DFT results

With DFT-PBEsol, we obtain for Cs2BiSbTe4 (C2/m) an atomic volume of 39 Å³ per atom. With DFT-PBEsol, we obtain for tetragonal hafnia (uniaxially strained by -1% along [001]) an elastic strain energy of 1.268 meV atom⁻¹ and a stress along the uniaxial loading direction (positive for tension) of -3.400 GPa. Calculations on BaSr₂Ti₃O₉ (P-3m1) (biaxially strained by +1% in the (0001) plane) with rigid-ion Morse (force field) yield an elastic strain energy of 2.837 meV atom⁻¹ and a mean in-plane stress (negative in compression) of 3.623 GPa. Calculations on GaSb (gallium antimonide) (R-3m) with DFT-PBEsol (remark: doubtful) yield a mean density of states in a window of roughly ±0.2 eV centred on E_F of 0.042 states/eV per atom. Calculations on AlAs (aluminum arsenide) (at 4 GPa) with PBE+D3(BJ) yield an atomic volume of 22 Å³ per atom. In experiments on AlAs (F-43m) at ambient pressure, the volume is 22.67 Å³/atom (diffraction). Calculations on KLaHf2O6 (P4/mmm) (at 6 GPa) with HSE06@PBE yield a calculated smallest valence-to-conduction band gap at the same k-point of 5.484 eV. Calculations on Al₃NAs₂ (I-4m2) with DFT-PBE yield an incompressibility of 89 GPa. With DFT-PBEsol, we obtain for FeCoPtNi (Pm) (-2.25% uniaxial strain along [100]) a longest Co bond length in the first coordination shell of 2.951 Å. Calculations on CdZnS₂ (P-4m2) with DFT (LDA) yield a ρ_calc of 4.790 g/cm3, an average nearest-neighbor distance of 2.349 Å, a cell parameter a of 3.876 Å, a cell length c of 5.582 Å and an avg. NN distance at the S site (4 neighbors) of 2.391 Å. With revPBE, we obtain for zinc-blende ZnS (F-43m) (biaxially strained by +1.2% in the (001) plane) an electron effective mass of 0.18 m0. When unstrained ZnS (zincblende, F-43m) is measured, the electron mass is 0.34 m_e (average mass at zone centre). Calculations on wurtzite indium(III) phosphide (P6₃mc) (-3% (11-20) biaxial strain, out-of-plane dimension fixed) with DFT-PBEsol yield a m_h* (harmonic average over directions) of 0.192 m0, an elastic strain energy of 24.86 meV atom⁻¹ and a mean in-plane stress (negative in compression) of -5.368 GPa. In experiments on InP (P63mc), the hole mass is 0.25 m_e (nanostructure, in the basal plane, magneto-photoluminescence up to 29 T). Calculations on In₅NP₃As (Cc) (42% unlike-species pairs, Cc ordering) with PBE+D3(BJ) yield an energy relative to the Cm ordering of -0.931 meV atom⁻¹. Calculations on a 2D form of HfSSe with DFT-PBE yield an electron affinity of 5.0 eV. With DFT-PBE, we obtain for In₇P₂As₅ (R3m) a formation energy of -0.2 eV atom⁻¹. Calculations on LiCd₂ (P6/mmm) (lattice parameters set to LiAg₂ values) with PBE+D3(BJ) yield a min. optical phonon freq. at Γ (imag. as negative) of -67.87 1/cm. With DFT-PBEsol, we obtain for LaCu (Pm-3m) (lattice parameters set to LaAg values) an incompressibility of 35 GPa. Calculations on Ca2PtZn (Amm2) (+1.6% uniaxial strain along [010], other dimensions held) with DFT-PBE yield a mean density of states in a window of roughly ±0.2 eV centred on E_F of 0.565 states/eV per atom, a Fermi-surface average of v_F of 4.896 10⁵ m/s, an elastic strain energy of 0.795 meV atom⁻¹ and a stress along the uniaxial loading direction (positive for tension) of 0.871 GPa. Calculations on NiAl (nickel monoaluminide) (Pm-3m) (lattice parameters set to PdAl values) with DFT-r2SCAN yield a magnetic moment per atom of 0.0 Bohr magnetons per atom. Calculations on Li₅TaO₅ (C2/m) (uniaxially strained by +1.6% along [100]) with DFT-PBE (remark: doubtful) yield a m_h* (harmonic average over directions) of 1.838 m0. With PW91, we obtain for Ge₂InSbTe₅ (Cm) (biaxially strained by +4.5% in the (100) plane) (remark: doubtful: the gap is so narrow that the bands may be inverted) an electron effective mass of 0.18 m0. Calculations on Ge5Si9 (R3m) (-1.5% biaxial strain in the (0001) plane) with Tersoff (force field) yield an elastic strain energy of 6.143 meV atom⁻¹ and a mean in-plane stress (negative in compression) of -3.197 GPa. Calculations on RbNaTiF₆ (F-43m) with PET-MAD-S 1.6 (machine-learned potential) yield an atomic volume of 16 Å³ per atom. With revTPSS, we obtain for Cu2TiPd (P4/mmm) a calculated band gap of 0.0 eV. Calculations on ThOs₂B₂ (Fddd) (biaxially strained by +1.5% in the (010) plane) with DFT-r2SCAN yield a mean density of states in a window of roughly ±0.2 eV centred on E_F of 0.278 states/eV per atom, an elastic strain energy of 8.013 meV atom⁻¹ and a mean in-plane stress (negative in compression) of 5.537 GPa. With rev-vdW-DF2, we obtain for HfZrN (Cmmm) an electronic density of states at the Fermi level N(E_F) of 0.473 states/eV per atom. Calculations on Tl₂GeCl₃I₃ (R3m) (biaxially strained by +1.5% in the (0001) plane) with rev-vdW-DF2 yield a lattice strain Δd/d_0 of the (0001) planes of -0.842 %. Calculations on SnSiO₄ (Cmmm) (at 3 GPa) with DFT-PBEsol yield an electron effective mass of 0.28 m0. Calculations on brookite TiO2 (Pbca) with DFT-PBE yield a cell parameter a of 5.167 Å, a b of 9.246 Å, a cell length c of 5.495 Å, a ρ_calc of 4.041 g/cm3, an average nearest-neighbor distance of 1.883 Å and a minimum distance from O to its nearest neighbors of 1.861 Å. As measured, it has a = 5.145, b = 9.184, c = 5.447 Å (diffraction, on the paper's own axes) and a density of 4.119 g/cm³ (brookite, 298 K, X-ray diffraction). With DFT-PBEsol, we obtain for LaNi4Ga (P-6m2) an atomic volume of 14 Å³ per atom. With r²SCAN+rVV10, we obtain for AlB₂N₃ (Fmm2) (at 3 GPa) a cell parameter a of 5.997 Å, a b of 8.117 Å, a cell length c of 4.649 Å, a ρ_calc of 2.660 g/cm3, an average nearest-neighbor distance of 1.506 Å and a minimum distance from Al to its nearest neighbors of 1.777 Å. With DFT-PBE, we obtain for SiGe₃O₈ (C2) an atomic volume of 16 Å³ per atom. Calculations on Pt₆GeSi₂ (P31m) (+2.25% (0001) biaxial strain, out-of-plane dimension fixed) with AM05 yield a calculated band gap of 0.0 eV.